DFT results

With DFT-HSE06, we obtain for InN in F-43m a theoretical smallest direct gap of 0.369 eV. Measurements on it find a band gap of 0.61 eV (zincblende, direct).

With DFT-PBE, we obtain for L11 NiCu a theoretical band gap of 0.00 eV.

With DFT-r2SCAN, we obtain for phosphorus-site germanium (next to 4 In) in AlIn2Ga2P5 (aluminum indium gallium phosphide) in I-4m2, No. 119 (1 in 25) (remark: doubtful: it includes the strain energy of another functional's geometry) an energy of substitution of 1.87 eV.

Calculations on zinc-blende indium(III) phosphide in F-43m, No. 216 with DFT-PBE yield a theoretical band gap of 0.44 eV. In the lab, it shows a band gap of 1.35 eV (cubic (-43m)).

Calculations on scandium aluminate in R3c, No. 161 with rigid-ion Morse (force field) yield a volume of 10.0 Å³/atom. Experiment gives ScAlO3 (Pnma) a volume of 9.30 Å³/atom (diffraction).

Calculations on NiTeSe in P3m1 with DFT-PBEsol yield a density of states N(E) averaged over approximately EF ± 0.4 eV of 0.478 states/eV per atom.

Calculations on intermetallic CoPd2Ni in Cmmm, No. 65 with DFT-PBEsol yield a volume of 12.6 Å³/atom.

With DFT-PBE, we obtain for a (100)-oriented intermetallic LiAl3 surface in I4/mmm, No. 139 (6.1 Å film) a vacuum work function of 4.09 eV.

With MACE-MPA-0+D3(BJ) (machine-learned potential), we obtain for a 2D form of Mo2WS3Se3 in Cm, No. 8 (2 layers) a cleaving energy of 0.54 J m-2.

With r²SCAN+rVV10, we obtain for a (11-20)-oriented Al2AsSb surface in R3m, No. 160 (6.3 Å film) (remark: doubtful: it includes the strain energy of another functional's geometry) a surface energy γ of 0.83 J m-2.

With HSE06@PBE, we obtain for a (010)-oriented m-lanthanum niobate surface (5.7 Å film) (remark: doubtful) a theoretical band gap of 6.77 eV. Experiment gives LaNbO4 (C2/c) an optical gap of 4.35 eV (from a fit that allows for excitons, at an unstated temperature, by diffuse reflectance, on a powder).

With r²SCAN+rVV10, we obtain for a 2D form of Mo2SeTe3 in Pmn2_1, No. 31 (2 layers) a theoretical band gap of 0.95 eV.

With PW91, we obtain for a (010)-oriented MoPt2-type Ni2V surface (5.3 Å film) a vacuum work function of 4.16 eV.

Calculations on SrBaPbF6 (strontium barium lead fluoride) in P3m1, No. 156 with DFT-PBEsol yield an electron effective mass of 0.71 mₑ.

With DFT-PBEsol, we obtain for phosphorus-site selenium (5-fold site) in silver diphosphide in P2_1/c, No. 14 (1 in 16) a cell parameter a of 6.276 Å, a b-axis length of 5.070 Å, a lattice parameter c of 7.769 Å, an average distance from the dopant site to its 5 nearest neighbors of 2.636 Å and a relative variation of the volume per atom of 2.062 %.

Calculations on the neutral sulfur vacancy (site 2 of 4) in W3MoS8 (tungsten molybdenum sulfide) in P-6m2, No. 187 (48-atom cell) with optB88-vdW yield a theoretical maximum bandgap in the neighbourhood of the Fermi energy of 0.380 eV and a theoretical occupied-unoccupied gap of 0.380 eV. As measured, Mo0.25W0.75S2 (alloy, P63/mmc) has a band gap of 2.27 eV (1 layer, 300 K, scanning tunnelling spectroscopy).

Calculations on D022 vanadium trialuminide with revPBE yield a density of states N(E) averaged over approximately EF ± 0.4 eV of 0.267 states/eV per atom.

Calculations on a 2D form of Nb2CS2 in R-3m, No. 166 (2 layers) with r²SCAN+D3(BJ) yield a cleaving energy of 0.51 J m-2.

With DFT-PBE, we obtain for the (010) surface of TaMo4 in Fmmm (9.1 Å film) a density of states N(E) averaged over approximately EF ± 0.2 eV of 0.869 states/eV per atom.

With DFT-r2SCAN, we obtain for a 2D form of Sn2TiS3Se3 a formation energy per atom of -0.70 eV/atom.

Calculations on a 2D form of Si6As5P with DFT (LDA) yield a formation energy per atom of -0.02 eV/atom.

Calculations on InScAl2O6 (indium scandium aluminum oxide) in R3, No. 146 with DFT-HSE06 yield a theoretical band gap of 5.20 eV.

Calculations on SnPtSe4 (tin platinum selenide) in P2/m, No. 10 with PBE+D3(BJ) (remark: doubtful) yield a density of states N(E) averaged over approximately EF ± 0.2 eV of 0.091 states/eV per atom.

With DFT (LDA), we obtain for a (010)-oriented ZnCd2SeTe2 surface in Imm2, No. 44 (8.7 Å film) a theoretical smallest direct gap of 1.083 eV.